| crystal | symmetry | case | method | remark | theoretical smallest direct gap [eV] | observed |
|---|---|---|---|---|---|---|
| zinc-blende GaP | F-43m | - | WC | doubtful: the result may owe much to the strain of another method's geometry | 1.469 | smallest direct gap 2.9 eV (extrapolated to 0 K, photoconductivity) |
| SrBrI | P3m1 | - | PBE0@PBE | - | 5.819 | SrBrI (Pnma): optical gap 5.7 eV (78 K) |
| Cd2HgS3 | No. 156 | - | HSE06@PBE | - | 1.165 | - |
| YAl3N4 | No. 65 | (001) biaxial strain, ε = -1.5% | GLLB-SC | - | 3.510 | - |
| GeSiC2 | No. 160 | (11-20) biaxial strain, ε = -0.5% | PBE0@PBE | - | 4.296 | - |
| orthorhombic antimony triselenide | - | - | r2SCAN+D3(BJ) | - | 1.113 | smallest direct gap 1.17 eV (orthorhombic, 298 K) |
| Ge5SiN8 | No. 166 | (0001) biaxial strain, ε = +2% | HSE06@PBE | - | 3.154 | - |
| WO2Br2 (tungsten dioxydibromide) | No. 51 | - | PW91 | - | 0.761 | - |
| cubic perovskite cesium strontium fluoride | - | fixed CsHgF3 cell | HSE06@PBE | - | 8.673 | - |
| wurtzite magnesium telluride | - | (0001) biaxial strain, ε = -3% | HSE06@PBE | - | 3.229 | unstrained MgTe (β, wurtzite, P63mc): band gap 3.49 eV (direct) |
| SnSiO4 | No. 109 | (001) biaxial strain, ε = -1.2% | r²SCAN | - | 3.365 | - |
| SnZrO3 | No. 221 | - | HSE06@PBE | - | 2.738 | - |
| galena (PbS) | Fm-3m | +2.25% biaxial strain in the (001) plane, other dimensions held | GW (G0W0@PBE) | - | 0.935 | unstrained PbS (rocksalt, Fm-3m): smallest direct gap 0.41 eV (300 K) |
| Ge2AsP | - | sheet, isotropic in-plane strain of +4.5% | HSE | - | 1.707 | - |
| Pt4S5Te2Se | - | sheet, fixed Sn4S5Te2Se cell | HSE03 | - | 1.469 | - |
| RbNaBi2F8 | P2/m | - | HSE06+D3(BJ)-ATM | - | 6.045 | - |
| PbSb2O6 (lead metaantimonate) | No. 162 | +2.4% (10-10) biaxial strain, out-of-plane dimension fixed | r2SCAN+rVV10+SOC | - | 2.769 | - |
| TiO2 | P3221 | +1.6% biaxial strain in the (0001) plane, other dimensions held | PBE0 | - | 5.708 | unstrained TiO2 (anatase, I41/amd): smallest direct gap 3.5 eV |
| MoSTe | R3m | - | PBE+D2 | - | 1.419 | - |
| SrAlSnH | No. 156 | - | GW (G0W0@PBE) | - | 1.602 | - |
| InSe (indium monoselenide) | - | sheet, isotropic in-plane strain of -2% | HSE | - | 2.609 | - |
| Ga3AlP4 | No. 156 | - | HSE06@PBE | - | 2.306 | - |
| Sn2SSe | No. 31 | +2% (010) biaxial strain, out-of-plane dimension fixed | DFT-LDA | - | 0.951 | - |
| Mg2STe | P63mc | - | PBEsol+D3(BJ) | - | 1.583 | - |
| Y2HfSiO7 | No. 8 | - | RPBE | - | 4.927 | - |
| GeSb2Se2Te2 | - | sheet, isotropic in-plane strain of -0.75% | GGA-PBEsol | - | 0.663 | - |
| WMoO6 | No. 123 | - | GGA-PBE | - | 0.230 | - |
| Sn4S3Se5 | No. 8 | +2% (100) biaxial strain, out-of-plane dimension fixed | HSEsol | - | 1.256 | - |
| W3MoSe6Te2 | No. 156 | (0001) biaxial strain, ε = -1.5% | rev-vdW-DF2 | - | 1.298 | - |
| InGaAl2Sb4 | No. 25 | at 4 GPa | GGA-PBE | - | 0.859 | - |
| BeCl2 | Fm-3m | - | r2SCAN+D3(BJ) | - | 2.523 | - |
| BaSrHfTiO6 | No. 216 | (001) biaxial strain, ε = -0.75% | GW (G0W0@PBE) | - | 4.048 | - |